Task: estimate the GGA-PBEsol result for the barium aluminum zirconium oxide BaAl2ZrO6 in R32 (3 GPa).
Answer: average volume per atom 10.6 A^3/atom

Q: What does PET-OMAD-S (machine-learned potential) give for In4PSb3 in I-42m?
A: The average volume per atom is 32.0 A^3/atom.

Q: What does rMS-RPBEl give for Zn2Ni4RhCoC2 in I4/mmm?
A: The average volume per atom is 10.9 A^3/atom.

Q: What does rVV10 give for gray arsenic (uniaxially strained by +4.5% along [11-20])?
A: The average volume per atom is 24.0 A^3/atom.
When unstrained As (R-3m) is measured, the volume is 21.52 Å³/atom (299 K, diffraction).